Computed values

When Fe5Sn in P-3m1, no. 164 (-4.5% (0001) biaxial strain) is calculated with DFT-HSE06, the density of states within about 0.2 eV of the Fermi level is 0.278 states/eV per atom, the spin polarisation near the Fermi level is -13.47 % and the largest spin moment on one atom is 2.934 μB.

We ran DFT (LDA) on stannite-type Cu2CdSiTe4 and found that its volume is 27.1 Å³ per atom.

When unstrained GaN (F-43m) is measured, the highest zone-centre phonon is 552 cm⁻¹. When zinc blende gallium mononitride in F-43m, no. 216 (-0.8% [110] uniaxial strain) is calculated with DFT-PBEsol (remark: without LO-TO splitting), the top optical phonon is 542 cm⁻¹.

When PtCoSn in C2/m, no. 12 (at the lattice parameters of PtCoGa) is calculated with DFT-PBEsol, the mean distance to the nearest neighbour is 2.550 Å and the mean distance from the Sn site to its 12 nearest neighbours is 2.671 Å.

When BiCuO2 in R-3m is calculated with GAM, the elastic Debye temperature is 234.4 K.

We ran PBEsol+DMFT on CrRh in Pm-3m, no. 221 and found that its largest lasting moment of a d shell in the paramagnet is 3.337 μB and its largest instantaneous moment of a d shell is 3.627 μB.

We ran DFT-HSE06 on niobium gallium carbide MAX phase (+1.6% [11-20] uniaxial strain) and found that its density of states within about 0.2 eV of the Fermi level is 0.351 states/eV per atom, its energy relative to the unstrained cell is 2.972 meV/atom and its uniaxial stress, positive in tension is 3.654 GPa.

We ran DFT-HSE06 on LiLa2RuO6 in C2/m, no. 12 and found that its lattice constant a is 9.631 Å, its lattice constant b is 5.482 Å, its lattice constant c is 5.594 Å, its density is 6.635 g/cm³, its mean distance to the nearest neighbour is 2.032 Å and its β of the conventional cell is 125.3 °.

As measured, unstrained HfPd2In (Heusler, Fm-3m) has a band gap of 0 eV (a metal, no gap). We ran HSEsol on HfPd2In in P4/mmm, no. 123 (+1.5% uniaxial deformation along [100], cell otherwise fixed) and found that its calculated band gap is 0.00 eV.

We ran DFT-HSE06 on Y2AuIr in Fm-3m, no. 225 (remark: doubtful: it includes the strain energy of another functional's geometry) and found that its energy of formation is -0.90 eV per atom.

We ran DFT-HSE06 on Cd4HgSe2Te3 in R3m, no. 160 and found that its lattice constant a is 4.526 Å, its lattice constant c is 55.41 Å, its density is 6.037 g/cm³, its mean distance to the nearest neighbour is 2.736 Å, its shortest distance from Se to its first shell of neighbours is 2.664 Å and its longest distance from Se to its first shell of neighbours is 2.723 Å.

When AgNa2AsS4 in Pmn21, no. 31 is calculated with HSE03, the calculated band gap is 2.47 eV.

We ran DFT-PBEsol on UBi2O6 in P-3m1 and found that its volume is 13.7 Å³ per atom.

When chalcopyrite CuBSe2 in I-42d is calculated with DFT-HSE06, the calculated smallest direct gap is 2.414 eV and the hole mass (harmonic mean over directions) is 0.393 m_e.

We ran SOGGA11 on C10H12P2O4 in P-1, no. 2 (at 0.5 GPa) and found that its calculated band gap is 3.91 eV.

Experiment gives unstrained CrB2 (AlB2 type, P6/mmm) a density of 5.16 g/cm³ (X-ray density). Experiment gives unstrained CrB2 (hexagonal, P6/mmm) a = 2.969 Å. When AlB2-type chromium diboride in P6/mmm, no. 191 (+2% (0001) biaxial strain) is calculated with DFT-PBEsol, the lattice constant a is 3.012 Å, the lattice constant c is 2.840 Å, the density is 5.479 g/cm³, the mean distance to the nearest neighbour is 1.908 Å, the shortest distance from Cr to its first shell of neighbours is 2.245 Å and the longest distance from Cr to its first shell of neighbours is 2.245 Å.